First-principles data

| formula | space group | case | experiment | theory | remark | result |
|---|---|---|---|---|---|---|
| BaSnOTe | Pnma | - | - | r2SCAN+rVV10 | - | rms displacement u<sub>rms</sub> of Ba along [100] at T = 298 K 0.116 Å; square root of the b-axis mean-square displacement of Ba at 298 K 0.097 Å; u<sub>rms</sub> of Ba along c at 298 K 0.103 Å; rms displacement u<sub>rms</sub> of Sn along [100] at T = 298 K 0.123 Å; square root of the b-axis mean-square displacement of Sn at 298 K 0.114 Å; u<sub>rms</sub> of Sn along c at 298 K 0.110 Å |
| Li<sub>6</sub>Nb<sub>2</sub>O<sub>7</sub> | P-1 | - | - | DFT (r2SCAN) | has imaginary modes; without LO-TO splitting | highest Γ-point phonon frequency 741 cm-1 |
| chalcopyrite GaAlAs2 | I-42d | holes | - | HSE06 with spin–orbit coupling | - | (PF/τ)_max (300 K, abs(S) ≥ 100 μV/K) 7.0 ×10¹⁰ W/(m K² s); (PF/τ)_max (600 K, abs(S) ≥ 100 μV/K) 31 ×10¹⁰ W/(m K² s) |
| BaC<sub>2</sub>O<sub>4</sub>·H<sub>2</sub>O | C2/m | - | - | DFT (r2SCAN) | - | ΔH<sub>f</sub> -1.70 eV atom⁻¹ |
| MgNi<sub>3</sub>B<sub>2</sub> | P6<sub>4</sub>22 | - | - | DFT (r2SCAN) | - | mean linear CTE at 300 K 9.3 ppm/°C; average linear thermal expansion coefficient between 300 and 1000 K 11.0 ppm/°C; direction-averaged linear thermal expansivity at 300 K from a full quasi-harmonic calculation 9.7 ppm/°C; electronic contribution to the thermal expansion coefficient 0.1 ppm/°C; Gruneisen constant at 300 K 1.66; isochoric temperature derivative of pressure at 300 K 5.6 MPa/K |
| huanghoite (BaCe(CO<sub>3</sub>)<sub>2</sub>F) | - | - | volume 12.98 Å³/atom (diffraction) | r2SCAN+U | - | volume per atom 12.9 Å^3/atom |
| CuAs<sub>3</sub>O<sub>8</sub> | C2/m | negative charge carriers (e⁻) | - | HSE06 with spin–orbit coupling | - | thermoelectric power at 300 K and a carrier density of 1e+18 cm⁻³ -448 uV/K; thermoelectric power at 300 K and a carrier density of 1e+19 cm⁻³ -254 uV/K; thermoelectric power at 300 K and a carrier density of 1e+20 cm⁻³ -89 uV/K; thermoelectric power at 300 K and a carrier density of 1e+21 cm⁻³ -19 uV/K |
| Ca<sub>2</sub>MgP<sub>2</sub> | Cmc2<sub>1</sub> | - | - | DFT (r2SCAN) | signs depend on the cell's orientation | piezoelectric constant e<sub>15</sub> 0.04 C m⁻²; piezoelectric constant e<sub>24</sub> -0.22 C m⁻²; piezoelectric constant e<sub>31</sub> 0.17 C m⁻²; piezoelectric constant e<sub>32</sub> -0.32 C m⁻²; piezoelectric constant e<sub>33</sub> 0.39 C m⁻² |